Computed values

Q: What does DFT (PBEsol) give for NiAs-type AlAs (P6_3/mmc) (biaxial ε∥ = -2.4%, (0001) plane)?
A: The density of states within about 0.2 eV of the Fermi level is 0.235 states/eV per atom, the mean Fermi velocity is 6.244 10⁵ m/s and the mean in-plane stress, positive in tension is -4.133 GPa.

Task: estimate the BLYP result for RhCuAg4 (Pmmm).
Answer: net moment 0.07 μB/atom

Q: What does HSE06 hybrid DFT give for AlNbO4 (Pnc2)?
A: The lowest optical phonon at the zone centre (negative if imaginary) is 148.8 cm⁻¹.

Q: What does HSE06+D3(BJ) give for ZrTe2S6 (C2/m) (biaxial ε∥ = -2%, (001) plane)?
A: The volume is 22.3 Å³/atom.

Q: What does HISS give for LaCuSb (I4_1md) (in the unit cell of LaPtSb)?
A: The density of states within about 0.2 eV of the Fermi level is 0.497 states/eV per atom.

Task: estimate the rigid-ion Morse (force field) result for Ba4SiGeO8 (Pmn21) (remark: without LO-TO splitting).
Answer: top optical phonon 903 cm-1

Q: What does r2SCAN meta-GGA give for RuNiCuAl3 (P4mm)?
A: The density is 6.628 g/cm³, the mean distance to the nearest neighbour is 2.525 Å, the lattice constant a is 2.974 Å, the lattice constant c is 8.616 Å and the mean distance from the Ru site to its 14 nearest neighbours is 2.713 Å.

Q: What does optB88-vdW give for LuO2 (P-1)?
A: The computed band gap is 0.00 eV.

Task: estimate the PET-OMAD-S (machine-learned potential) result for Pb3Cd2S5 (R-3m).
Answer: lowest optical phonon at the zone centre (negative if imaginary) 34.49 cm⁻¹

Task: estimate the BLYP result for IrPt3 (Pm-3m).
Answer: density of states within about 0.2 eV of the Fermi level 1.527 states/eV per atom

Task: estimate the r2SCAN meta-GGA result for Ba4Cd2BiAs3 (Cm).
Answer: volume 34.7 Å³/atom

Task: estimate the HISS+SOC result for Pt3Zn (I4/mmm) (in the unit cell of Ir3Zn).
Answer: density of states within about 0.2 eV of the Fermi level 0.620 states/eV per atom and mean Fermi velocity 3.380 10⁵ m/s

Q: What does DFT (PBEsol) give for CaAg2P (Cm)?
A: The density of states within about 0.2 eV of the Fermi level is 0.436 states/eV per atom and the mean Fermi velocity is 4.380 10⁵ m/s.

Task: estimate the PET-OMat-S (machine-learned potential) result for IrCuSn4 (P4/mmm).
Answer: lowest optical phonon at the zone centre (negative if imaginary) 61.60 cm⁻¹

Task: estimate the SevenNet-0 (machine-learned potential) result for ordered Sn0.5Ge0.5S0.25Te0.75 (R3m) (remark: without LO-TO splitting).
Answer: top optical phonon 196 cm-1

Q: What does PET-OMat-S (machine-learned potential) give for Mo2NbRu2Cu (P4mm)?
A: The elastic constant C44 is 117.0 GPa, the Poisson's ratio (Hill average) is 0.335, the longitudinal speed of sound in a polycrystal is 5.545 km/s, the transverse speed of sound in a polycrystal is 2.765 km/s and the elastic Debye temperature is 375.0 K.

Q: What does DFT-LDA give for BaLuPd2P2 (P-3m1)?
A: The energy of formation is -1.14 eV/atom.

Task: estimate the WC result for ordered AlP0.75As0.25 (Amm2).
Answer: mean electron mass 0.30 m_e

Task: estimate the SCAN result for MgPb2SnS4 (P2/m) (uniaxial strain ε = +1.2% along [100]).
Answer: volume 23.7 Å³/atom

Task: estimate the HSE06 hybrid DFT result for beta-Sn (I4_1/amd) (biaxial ε∥ = -1.2%, (100) plane).
Answer: density of states within about 0.2 eV of the Fermi level 0.401 states/eV per atom and mean Fermi velocity 14.78 10⁵ m/s

Q: What does r2SCAN-L give for Pd3Zn (R-3m)?
A: The computed band gap is 0.00 eV.

Task: estimate the DFT-LDA result for Al2PAsO8 (Cmmm).
Answer: volume 8.4 Å³/atom

Q: What does HSE06 hybrid DFT give for SrErAu2Ga2 (P-3m1)?
A: The computed band gap is 0.00 eV.

Q: What does HSE06 hybrid DFT give for chalcopyrite ZnGeAs2 (I-42d) (+3.6% biaxial strain in the (110) plane, other dimensions held)?
A: The computed band gap is 0.46 eV.
In experiments on unstrained ZnGeAs2 (chalcopyrite, I-42d), the band gap is 1.15 eV (at Γ).

Q: What does HSE06+D3(BJ) give for ordered TlOCl0.5I0.5 (Pmm2)?
A: The volume is 22.5 Å³/atom.

Q: What does HSE06 hybrid DFT give for Ti2PtSi2 (Immm)?
A: The volume is 14.8 Å³/atom.

Q: What does HSE06 hybrid DFT give for Ca2MgS3 (P-3m1)?
A: The computed smallest direct gap is 4.428 eV.

Q: What does DD-r2SCANH give for NaHI2 (I4/mcm)?
A: The computed smallest direct gap is 5.277 eV.

Q: What does SevenNet-l3i5 (machine-learned potential) give for CaZnN (P4_2/mmc)?
A: The bulk modulus is 77 GPa.

Q: What does PET-OMat-S (machine-learned potential) give for Sr3Ca5N4Se (Cm)?
A: The shear modulus (Hill average) is 17.52 GPa, the Young's modulus (Hill average) is 46.32 GPa, the highest zone-centre vibration of the computed cell is 456.9 cm⁻¹, the Poisson's ratio (Hill average) is 0.322, the longitudinal speed of sound in a polycrystal is 4.634 km/s and the transverse speed of sound in a polycrystal is 2.376 km/s.

Q: What does PET-OMAD-S (machine-learned potential) give for FeSi-type PtAl?
A: The energy of formation is -1.04 eV/atom.
Experiment gives PtAl (P213) a formation enthalpy of -1.036 eV/atom (quoted from the de Boer and Pretorius compilations).

Task: estimate the DFT (PBEsol) result for Ta2TiB6 (P6/mmm).
Answer: phonon-limited resistivity at 300 K 5.6 μΩ cm